DFT results

Formula & Symmetry & System & Method & Remark & Result & observed \\
\hline
tetragonal BaZrO$_3$ & No. 140 & shear strain of +4.5% between the [100] and [001] directions & DD-r²SCANH & - & calculated direct gap E$_g$,dir 5.433 eV; median optical transition energy E$_{med}$ 10.72 eV & unstrained BaZrO3 (cubic perovskite, Pm-3m): smallest direct gap 4.89 eV (UV-visible transmittance) \\
tetragonal Al$_4$MnCu & No. 123 & - & HSE06 & - & calculated E$_g$ 0.0 eV & - \\
orthorhombic ordered Ga$_{0.625}$Al$_{0.375}$P & No. 38 & -3% uniaxial strain parallel to [001] & MACE-MPA-0 (machine-learned potential) & - & strain energy 4.278 meV/atom; uniaxial stress σ (positive in tension) -2.129 GPa & - \\
triclinic ordered CdSi$_{0.5}$Ge$_{0.5}$P$_{1.5}$As$_{0.5}$ & No. 1 & - & HSE06 & - & formation energy from the elements -0.2 eV per atom & - \\
triclinic C$_8$H$_7$BrO$_2$ & No. 2 & - & DD-r²SCANH & - & calculated direct gap E$_g$,dir 5.091 eV & - \\
zircon-type GdVO$_4$ & - & -1.6% uniaxial strain parallel to [001] & PBEsol & - & mean ε$_{trans}$ 0.487 % & - \\
orthorhombic KAgO$_2$ & No. 47 & (001) in-plane biaxial strain of -1% & HSE06 & - & a 2.944 Å; b 3.631 Å; cell parameter along the c axis 5.927 Å; density ρ 4.690 g cm⁻³; avg. NN distance r$_{NN}$ 2.203 Å; shortest center-to-vertex distance in the O coordination polyhedron 1.989 Å & - \\
SiSn & P4122 & - & HSE06 & - & calculated direct gap E$_g$,dir 0.520 eV & - \\
cubic InAlO$_3$ & No. 221 & - & r²SCAN & - & density ρ 6.394 g cm⁻³; avg. NN distance r$_{NN}$ 1.985 Å; a 3.667 Å; average O-site bond length (2 nearest neighbors) 1.833 Å & - \\
hexagonal Ba$_2$TlPCl$_2$ & No. 187 & -2.25% uniaxial strain parallel to [1-100] & PBE0@PBE & - & calculated direct gap E$_g$,dir 1.985 eV & - \\
rhombohedral BeHg$_3$S$_2$Se$_2$ & No. 160 & at the lattice parameters of BeCd$_3$S$_2$Se$_2$ & OFR2 & - & calculated E$_g$ 0.0 eV & - \\
CaGe4O4 & I41/amd & - & MACE-MPA-0 (machine-learned potential) & - & formation energy from the elements -1.0 eV per atom & - \\
Nb2PtAl3 & P63/mmc & - & SevenNet-l3i5 (machine-learned potential) & - & lowest zone-centre optic mode frequency (negative when imaginary) 71.19 1/cm & - \\
monoclinic BeCu$_2$ZrS$_4$ & No. 5 & - & r²SCAN & - & energy per atom referenced to the I-42m atomic arrangement -3.089 meV/atom & - \\
trigonal SnPt$_4$S$_3$Se$_7$ & No. 156 & - & r²SCAN+D3(BJ) & - & formation energy from the elements -0.4 eV per atom & - \\
monoclinic Na$_2$VS$_2$F & No. 12 & under 16 GPa & r²SCAN & - & net magnetization 0.0 μ_B/atom & - \\
tetragonal Mn$_2$Ti$_2$CSi$_2$ & No. 139 & - & HSE06 & - & DOS near E$_F$ (about ±0.2 eV) 0.356 states/eV per atom; spin polarization around the Fermi energy -30.49 %; maximum spin magnetic moment on a single atom 3.297 Bohr magnetons & - \\
AsNO & Cc & on the lattice of PNO & r²SCAN & - & electron effective mass 0.42 m_e & - \\
hexagonal GaBN$_2$ & No. 187 & under 1 GPa & HSE06+D3 & doubtful & reciprocal of the direction-averaged inverse hole effective mass 0.527 m_e & - \\
CoNiAlSi2 & Pm & - & r²SCAN & - & density ρ 5.440 g cm⁻³; avg. NN distance r$_{NN}$ 2.265 Å; a 4.562 Å; b 7.877 Å; cell parameter along the c axis 6.822 Å; angle β between the conventional lattice vectors a and c 90.02 degrees & - \\
Zr3Ta5N8 & Amm2 & - & rVV10 & - & DOS near E$_F$ (about ±0.4 eV) 0.340 states/eV per atom & - \\
hexagonal CsY$_2$TlTe$_4$ & No. 187 & (0001) in-plane biaxial strain of +2.4% & PET-OMat-S (machine-learned potential) & - & strain energy 6.599 meV/atom; average in-plane stress (tensile positive) 1.142 GPa & - \\
rhombohedral Ta$_8$NiC$_4$S$_8$ & No. 166 & (0001) in-plane biaxial strain of +1% & PBEsol & - & DOS near E$_F$ (about ±0.4 eV) 0.337 states/eV per atom; spin polarization around the Fermi energy -8.43 %; maximum spin magnetic moment on a single atom 0.560 Bohr magnetons; strain energy 2.949 meV/atom; average in-plane stress (tensile positive) 3.182 GPa & - \\
NiAs-type AlAs & P63/mmc & - & PBEsol & - & V/N 18 A^3/atom & AlAs (F-43m): volume 22.67 Å³/atom (diffraction) \\
NaBiW2Se8 & C2/m & - & HSE06 & - & formation energy from the elements -0.3 eV per atom & - \\
Sc2In2P3F3 & C2 & - & BEEF-vdW & - & calculated E$_g$ 0.6 eV & - \\
rhombohedral NiIn$_2$SnO$_6$ & No. 146 & - & PBEsol & - & maximum spin magnetic moment on a single atom 1.568 Bohr magnetons & - \\
orthorhombic LaPt$_4$In & No. 65 & - & MS0 & - & calculated E$_g$ 0.0 eV & - \\
monoclinic ordered InHf$_{0.5}$Zr$_{0.5}$F$_5$ & No. 8 & at the lattice parameters of In$_2$ZrTiF$_{10}$ & LMBJ & - & calculated E$_g$ 2.7 eV & - \\
Sc2TeS & P4/mmm & on the lattice of Sc2TeSe & r²SCAN & - & Debye temperature from elastic wave velocities 321.5 K & - \\
tetragonal Pb$_2$Cr$_3$As$_2$O$_2$ & No. 119 & - & PBEsol+DMFT & - & long-time d-shell moment in the paramagnet (maximum over sites) 3.681 Bohr magnetons; maximum instantaneous local moment of a d shell 3.783 Bohr magnetons & - \\
monoclinic ordered MoSe$_{1.5}$Te$_{0.5}$ & No. 6 & - & r²SCAN & - & calculated E$_g$ 0.0 eV & MoSe1.5Te0.5 (alloy, P63/mmc): optical gap 1.42 eV (1 layer, photoluminescence peak) \\